First-principles data

InSbCl3I3 (P3) was studied in HSE06@PBE, where its calculated smallest valence-to-conduction band gap at the same k-point equals 2.887 eV.
InAlBN3 (P3m1, No. 156) was studied in HSE06, where its calculated smallest valence-to-conduction band gap at the same k-point equals 1.965 eV.
AgAlO2 (R3m, No. 160) (P = 3 GPa) was studied in r²SCAN, where its calculated smallest valence-to-conduction band gap at the same k-point equals 2.123 eV.
Within GGA-PBE, Mg3Cd3S5Se (P3m1) (+2.25% shear strain between [1-100] and [11-20]) is found to have a calculated smallest valence-to-conduction band gap at the same k-point of 1.604 eV.
GaAlO3 (R3c, No. 161) (uniaxially strained by +2.4% along [0001], zero transverse strain) was studied in GLLB-SC, where its calculated smallest valence-to-conduction band gap at the same k-point equals 6.209 eV. Experiment gives GaAlO3 (alloy, R-3c) a band gap of 6.45 eV (film, XPS energy-loss onset).
Within rVV10, WMoTe4 (Pmma, No. 51) (+0.5% [001] uniaxial strain) is found to have a calculated smallest valence-to-conduction band gap at the same k-point of 0.827 eV.
HfSnS4 (P3m1) was studied in HSE06@PBE, where its calculated smallest valence-to-conduction band gap at the same k-point equals 2.686 eV.
Within PBE0@PBE, Pb6HgZnSe8 (P2/m, No. 10) is found to have a calculated smallest valence-to-conduction band gap at the same k-point of 1.891 eV.
Within HSE06, Ga2AlP3 (P3m1, No. 156) is found to have a calculated smallest valence-to-conduction band gap at the same k-point of 2.926 eV.
Within HSE06, SnPbO3 (Amm2, No. 38) (-1.2% biaxial strain parallel to (001)) is found to have a calculated smallest valence-to-conduction band gap at the same k-point of 4.725 eV. When unstrained SnPbO3 (Fd-3m) is measured, the band gap is 2.8 eV (powder, UV-vis diffuse reflectance).
Within PBE+D3, HgInAlTe4 (I-4, No. 82) (+1.2% [110] uniaxial strain) is found to have a calculated smallest valence-to-conduction band gap at the same k-point of 1.155 eV.
GeSi2N4 (Pm, No. 6) was studied in GGA-PBE, where its calculated smallest valence-to-conduction band gap at the same k-point equals 3.556 eV.
Mg2GeSiN4 (P2_1, No. 4) was studied in HSE06@PBE, where its calculated smallest valence-to-conduction band gap at the same k-point equals 5.166 eV.
Within PBE0@PBE, cotunnite PbF2 is found to have a calculated smallest valence-to-conduction band gap at the same k-point of 6.620 eV. In experiments on PbF2 (CaF2 type, Fm-3m), the band gap is 5.0 eV (approximate).
Sr2BiNbO6 (Amm2, No. 38) was studied in r²SCAN, where its calculated smallest valence-to-conduction band gap at the same k-point equals 3.837 eV.
TiSn2S3Se3 (P3m1, No. 156) (-2.25% biaxial strain parallel to (0001)) was studied in HSE06, where its calculated smallest valence-to-conduction band gap at the same k-point equals 0.928 eV.
BeCl2 (P-3m1, No. 164) was studied in PBEsol+D3(BJ), where its calculated smallest valence-to-conduction band gap at the same k-point equals 6.559 eV.
Within r²SCAN, a two-dimensional (2D) nanosheet of InSe is found to have a calculated smallest valence-to-conduction band gap at the same k-point of 2.011 eV.
Within HSE06, gamma-CuBr (F-43m) is found to have a calculated smallest valence-to-conduction band gap at the same k-point of 2.178 eV. Measurements on it find a band gap of 3.08 eV (cubic (Td), single crystal, direct).
Within HSE06@PBE, NaMgHBr2 (Pmmm) (at 1 GPa) is found to have a calculated smallest valence-to-conduction band gap at the same k-point of 5.157 eV.
Within LDA, In3GaP4 (Amm2) (-1.5% biaxial strain in the (001) plane) is found to have a calculated smallest valence-to-conduction band gap at the same k-point of 0.488 eV. In experiments on In0.75Ga0.25P (P63mc), the band gap is 1.6 eV (nanostructure, 10 K, photoluminescence assigned to band-to-band emission).
ScAlGaN3 (P3m1, No. 156) was studied in SCAN, where its calculated smallest valence-to-conduction band gap at the same k-point equals 2.554 eV.
WMoSe4 (Pmma, No. 51) was studied in HSE06@PBE, where its calculated smallest valence-to-conduction band gap at the same k-point equals 1.584 eV. Experiment gives WMoSe4 (alloy, P63/mmc) a smallest direct gap of 1.6 eV (80 K, reflectance).
BaCaOSe (P4/mmm, No. 123) (P = 3 GPa) was studied in HSE06@PBE, where its calculated smallest valence-to-conduction band gap at the same k-point equals 3.146 eV.
InGa2Al3As6 (P31m) was studied in HSE06@PBE, where its calculated smallest valence-to-conduction band gap at the same k-point equals 1.501 eV.
Within HSE06@PBE, a sheet of GeBiSbTe4 is found to have a calculated smallest valence-to-conduction band gap at the same k-point of 1.271 eV.
α-GeSe was studied in GW (G0W0 from PBE), where its calculated smallest valence-to-conduction band gap at the same k-point equals 1.203 eV. When it is measured, the smallest direct gap is 1.15 eV (single crystal, room-temperature absorption).
Within GGA-PBEsol, ScAlN2 (P3m1, No. 156) is found to have a calculated smallest valence-to-conduction band gap at the same k-point of 3.099 eV.
Within GGA-PBE, SiO2 (C2, No. 5) (P = 5 GPa) is found to have a calculated smallest valence-to-conduction band gap at the same k-point of 5.906 eV. In the lab, SiO2 (P42/mnm) at ambient pressure shows an optical gap of 8.75 eV (single crystal, 290 K, optical absorption threshold).
Zn2HgS2Se (Cm, No. 8) was studied in GGA-PBE, where its calculated smallest valence-to-conduction band gap at the same k-point equals 0.661 eV.
marcasite-type FeSe2 (Pnnm) (+1.5% uniaxial strain along [001]) was studied in GW (G0W0 from PBE) (remark: doubtful), where its calculated smallest valence-to-conduction band gap at the same k-point equals 0.743 eV.
Ga5AlP6 (P3m1) (+1% uniaxial strain along [1-100]) was studied in HSE06@PBE, where its calculated smallest valence-to-conduction band gap at the same k-point equals 2.036 eV.